rev-vdW-DF2 predicts that PtS3SnTe in #156 (uniaxially strained by -0.8% along [11-20]) has a volume of 22.8 Å³/atom.
r2SCAN+rVV10 predicts that CaCu3Te4 in #215 has a density of states within about 0.2 eV of the Fermi level of 0.768 states/eV per atom.
r2SCAN gives OSb2Yb4 in #139 (remark: 4f levels left out) a hole mass (harmonic mean over directions) of 0.227 m_e and a median energy of the optical transitions of 3.979 eV.
r2SCAN gives L12 Ni3Ge in Pm-3m a density of states within about 0.2 eV of the Fermi level of 0.583 states/eV per atom, a mean Fermi velocity of 1.522 10⁵ m/s, a shear modulus (Hill average) of 98.35 GPa, a Young's modulus (Hill average) of 256.1 GPa, an elastic constant C11 of 311.9 GPa and an elastic constant C12 of 166.9 GPa. In the lab, it shows a C11 of 263 GPa (single crystal) and a C12 of 143 GPa (L12).
LDA predicts that S3Sr in #41 has a volume of 23.0 Å³/atom.
r2SCAN gives Mn2Se3 in P21/m a volume of 21.3 Å³/atom.
MACE-MPA-0 (machine-learned potential) predicts that AsU in #194 (remark: without LO-TO splitting) has a highest zone-center phonon of 176 cm-1.
r2SCAN+rVV10 gives S3SeWZr in #6 (uniaxially strained by +4.5% along [001]) a longest distance from W to its first shell of neighbours of 2.581 Å and a mean transverse strain of -0.882 %.
r2SCAN predicts that AgPdTi2 in #225 has a magnetic moment of 0.61 μB/atom.
r2SCAN+rVV10 gives CrIn in Fd-3m a formation energy of 0.21 eV/atom.
vdW-DF2 predicts that K2S4SrZn2 in #12 has a formation energy of -1.56 eV/atom.
r2SCAN predicts that AuCl4K in #14 (uniaxially strained by +0.8% along [010]) has an electron effective mass of 0.93 m_e.
r2SCAN gives hcp Y a density of states within about 0.2 eV of the Fermi level of 1.855 states/eV per atom, a mean Fermi velocity of 2.908 10⁵ m/s, a shear modulus (Hill average) of 24.87 GPa, a Young's modulus (Hill average) of 62.03 GPa, a Poisson's ratio (Hill average) of 0.247 and a longitudinal speed of sound in a polycrystal of 4.095 km/s. As measured, it has a shear modulus of 25.8 GPa (hcp), a Young's modulus of 63.5 GPa (hexagonal), a Poisson's ratio of 0.265 (derived from other measured elastic data) and a longitudinal speed of sound of 4280 m/s (α).
r2SCAN gives Ni2AgS4 in Fd-3m a density of states within about 0.4 eV of the Fermi level of 0.603 states/eV per atom.
HISS gives Co2PdSn4 in #12 (ε_biax = -0.8% in the (100) plane) a density of states within about 0.2 eV of the Fermi level of 0.337 states/eV per atom, an energy relative to the unstrained cell of 1.623 meV/atom and a mean in-plane stress, positive in tension of -1.718 GPa.
r2SCAN+D3(BJ) predicts that SiBr4 in C2/c has an electron effective mass of 0.73 m_e.